Simulation summary

When C2 Gd1 La1 Ru6 in Fm3̄m is calculated with r2SCAN meta-GGA, the B0 is 218 GPa.

We ran r2SCAN meta-GGA on Hg2 Ir1 Os2 Zn1 in P4/mmm and found that its B0 is 190 GPa.

When Bi1 Pt1 Tb1 in P6₃mc is calculated with r2SCAN meta-GGA, the B0 is 85 GPa.

When open-framework silicon (Si24) in Cmcm is calculated with r2SCAN+rVV10, the B0 is 86 GPa. When it is measured, the bulk modulus is 91 GPa (powder, synchrotron X-ray diffraction in a diamond anvil cell).

When Gd2 Lu1 Pt2 in R3̄ is calculated with r2SCAN meta-GGA, the B0 is 83 GPa.

When Co3 Gd1 Si2 in P6/mmm is calculated with r2SCAN meta-GGA, the B0 is 179 GPa.

When Bi1 Ca2 in I4/mmm is calculated with r2SCAN meta-GGA, the B0 is 34 GPa.

We ran r2SCAN meta-GGA on P2 S6 Sr2 in P2₁/c and found that its B0 is 32 GPa.

We ran r2SCAN meta-GGA on As1 Ca1 Li1 in P6̄2m and found that its B0 is 48 GPa.

When Bi1 In1 Na2 in Fm3̄m is calculated with r2SCAN meta-GGA, the B0 is 26 GPa.

We ran r2SCAN meta-GGA on sodium fluoroborate in P6₂22 and found that its B0 is 27 GPa.

We ran DFT (PBE) on B10 Nb2 Tb3 in P6/mmm (NM calculation) and found that its B0 is 207 GPa.

When Al3 Gd1 Pd2 in P6/mmm is calculated with r2SCAN meta-GGA, the B0 is 121 GPa.

We ran r2SCAN meta-GGA on In1 Ru2 Sc1 in Fm3̄m and found that its B0 is 167 GPa.

When B2 Lu1 Os3 in P6/mmm is calculated with DFT (PBE), the B0 is 263 GPa.

We ran r2SCAN meta-GGA on Ni5CuGa2Al2 in R-3m and found that its B0 is 180 GPa.

We ran DFT (PBE) on C11b Ti₂Pd and found that its B0 is 141 GPa.

When Cu4 La1 Si2 in Cmmm is calculated with r2SCAN meta-GGA, the B0 is 118 GPa.

When La5Sb2As2Te in P63/mmc is calculated with r2SCAN meta-GGA, the B0 is 61 GPa.

We ran r2SCAN meta-GGA on Br1 Cu2 La2 in P6̄m2 (NM calculation) and found that its B0 is 47 GPa.

We ran DFT (PBE) on D019 YMg3 in P63/mmc and found that its B0 is 40 GPa.

We ran r2SCAN meta-GGA on MoMnOsGa in I-4m2 and found that its B0 is 214 GPa.

When Al1 Cu1 S4 Sn1 in Imma is calculated with r2SCAN meta-GGA, the B0 is 87 GPa.

We ran DFT (PBE) on nickel monoboride in I4₁/amd and found that its B0 is 259 GPa.

We ran r2SCAN meta-GGA on Cr1 Rh3 in P6₃/mmc and found that its B0 is 234 GPa.

When Ni1 Ta1 Ti1 in Fddd is calculated with DFT (PBE), the B0 is 177 GPa.

We ran r2SCAN meta-GGA on Ge1 Ni5 Zn2 in Pmm2 and found that its B0 is 187 GPa.

When Al2 Pt5 Si1 in Pbam is calculated with DFT (PBE), the B0 is 191 GPa.

We ran r2SCAN+rVV10 on In3 Rb1 Te4 in P4/mcc and found that its B0 is 24 GPa.